DFT results

Compound	Symmetry	System	Functional	Remark	Magnetic moment per atom [μB/atom]	measured
Ga₂Mn₄VTa	I4/mmm	-	PBEsol+SOC	doubtful: the result may owe much to the strain of another method's geometry	0.6	-
Gd₆TeO₁₂	R3̄	-	DFT-r2SCAN	-	2.2	-
CuNi₃Mn₂	P4/mmm	keeping the Mn₂Pd₃Cu lattice	DFT-PBEsol	-	0.0	-
GaRu₃	Fm3̄m	-	WC	-	0.3	-
InAg₂Ce	Fm3̄m	-	PBEsol+SOC	-	0.2	-
TbNaO₂	I4₁/amd	(001)-plane biaxial strain: -0.5%	DFT-PBEsol	-	1.5	-
Fe3Si	Fm-3m	-2.4% uniaxial strain along [001], other dimensions held	DFT-HSE06	-	2.0	unstrained Fe3Si (DO3, Fm-3m): saturation moment per atom 1.2 μB (extrapolated to 0 K)
NiK₂Sr₂O₂S₂	I4/mmm	keeping the Sr₂K₂NiO₂Se₂ lattice	r²SCAN+rVV10	-	0.2	-
ordered VSe₁.₅Te₀.₅	P6̄m2	keeping the Mo₂Se₃Te lattice	DFT-PBEsol	-	0.3	-
Ga₂Mn₂YC	P4/mmm	-3% axial strain in the [100] direction	DFT (LDA)	-	0.3	-
PtNO₂F₆	Cmmm	-	PBEsol+SOC	-	0.0	-
Fe₂GdSi₂	I4/mmm	keeping the LaFe₂Si₂ lattice	LDA (VWN)	-	1.4	-
vanadium disulfide (VS₂)	R3m	uniaxially strained by -3.6% along [11̄00], zero transverse strain	HISS	-	0.3	-
PdIrBa₂O₆	Fm3̄m	-	HISS	not the ground state	0.5	-
BiEr₂Te	R3̄m	-	PBEsol+SOC	-	1.2	-
NiMnSe₂	P4̄m2	-	r²SCAN+rVV10	doubtful: it relaxed to a cell whose proportions differ from the given one's by over 8%	0.8	-
Mn₂La₂O₃S₂	I4/mmm	-	DFT-PBEsol	-	0.0	-
Sn₂CuAu₂Co	Immm	+0.75% axial strain in the [100] direction	DFT-HSE06	not the ground state	0.3	-
Mn2Ge	P63/mmc	+1% biaxial strain in the (0001) plane, other dimensions held	DFT-PBEsol	-	1.4	-
L21 GaMnCo₂	-	+1.6% axial strain in the [110] direction	DFT (LDA)	-	1.0	unstrained GaMnCo2 (Fm-3m): saturation moment per atom 1.035 μB (5 K, magnetometry)
FeY₂KO₆	R3̄	-	PBEsol+SOC	-	0.3	-
NiCo₂YB	P4/mmm	keeping the YRh₂NiB lattice	HISS	-	0.8	-
MnAgO₂	C2/m	-	DFT (LDA)	not the ground state	1.0	-
Ti₂Ta₃CN₄	P6̄m2	-	DFT (LDA)	-	0.0	-